First-principles data

We ran TASK on ScAlN2 (R-3m) (at 8 GPa) and found that its theoretical E_g is 1.48 eV.
We ran GW (G₀W₀@PBEsol) on ordered Rb2S0.5Se0.5 (No. 123) (lattice parameters set to K4SSe values) and found that its theoretical E_g is 3.56 eV.
When Sc2AlN3 (No. 12) is calculated with HSE, the theoretical E_g is 1.39 eV.
We ran HSE on Ta3W (Cmcm) (on the lattice of V3W) and found that its theoretical E_g is 0.00 eV.
We ran HSE on CsKAuP (No. 40) and found that its theoretical E_g is 1.69 eV.
When Mg2VN3 (C2/c) is calculated with HSE, the theoretical E_g is 1.39 eV.
We ran r²SCAN+D3(BJ) on Al2P2SeS5 (No. 8) and found that its theoretical E_g is 0.91 eV.
When CaClI (No. 12) (uniaxial strain ∥ [001]: +3%, transverse dimensions constant) is calculated with PBEsol+D3(BJ), the theoretical E_g is 4.10 eV.
We ran HSE on monoclinic nickel diphosphide and found that its theoretical E_g is 1.37 eV. Measurements on NiP2 (C2/c) find a band gap of 0.73 eV (optical absorption edge at room temperature).
We ran r²SCAN on V2MoFe (No. 225) and found that its theoretical E_g is 0.00 eV.
We ran DD-PBE0 on 2H-tungsten ditelluride (No. 194) and found that its theoretical E_g is 1.13 eV. Experiment gives WTe2 (1T' monolayer, Pmn21) a band gap of 0.06 eV (monolayer, film, ARPES).
We ran PBEsol+DMFT on ruthenium monoboride (RuB) (No. 194) and found that its theoretical E_g is 0.00 eV.
When 4H-tin disulfide (+0.75% [1-100]/[11-20] shear strain) is calculated with DFT-LDA, the theoretical E_g is 1.18 eV. Experimentally, unstrained SnS2 (4-layer polytype, P63mc) has a band gap of 2.22 eV (optical absorption).
When Nb2Rh2BiSb (No. 115) is calculated with HISS, the theoretical E_g is 0.00 eV.
We ran DFT-LDA on W2CuPd3 (No. 25) and found that its theoretical E_g is 0.00 eV.
We ran DSH on LiCdIrH6 (No. 216) and found that its theoretical E_g is 5.11 eV.
We ran vdW-DF-C09 on TiPdGeSi (No. 31) and found that its theoretical E_g is 0.00 eV.
We ran AM05+U on barium titanate (BaTiO3) (No. 38) (+3.38% [100]/[001] shear strain) and found that its theoretical E_g is 2.83 eV. As measured, unstrained BaTiO3 (tetragonal, P4mm) has a band gap of 3.3 eV.
We ran evGW@r²SCAN on scheelite-type YAsO4 (I41/a) and found that its theoretical E_g is 7.79 eV.
We ran HISS on scandium monogermanide (ScGe) (No. 63) (+1.5% [001]/[100] shear strain) and found that its theoretical E_g is 0.00 eV.
When CaTiCu2Ge (No. 119) (lattice parameters set to CaTiIr2Ge values) is calculated with HSE, the theoretical E_g is 0.00 eV.
We ran HSE on Sc2CS (No. 122) and found that its theoretical E_g is 1.92 eV.
We ran N12 on half-Heusler TaRhSn (+4.5% biaxial (001) strain at constant perpendicular cell length) and found that its theoretical E_g is 0.84 eV.
When TiCo2Pt (Cmmm) is calculated with GGA-PBEsol, the theoretical E_g is 0.00 eV.
We ran HSE on Ca2Zn3O5 (R-3m) and found that its theoretical E_g is 3.82 eV.
When CdGaAsO (No. 160) is calculated with r²SCAN, the theoretical E_g is 0.00 eV.
When Ra2YSbO6 (No. 225) is calculated with HSE, the theoretical E_g is 5.36 eV.
When Pt3Ga (Pm-3m) (on the lattice of Pt3Sn) is calculated with HISS, the theoretical E_g is 0.00 eV.
We ran HSE on AgAlSiS4 (No. 82) and found that its theoretical E_g is 4.03 eV.
When ZrNbSe2Te2 (No. 10) is calculated with vdW-DF3-opt2, the theoretical E_g is 0.00 eV.
When BaCuAs2 (No. 63) ((001) biaxial strain, ε = -0.5%) is calculated with DFT-LDA, the theoretical E_g is 0.00 eV.
When HgTl2PbBr4 (No. 12) is calculated with HSE, the theoretical E_g is 2.71 eV.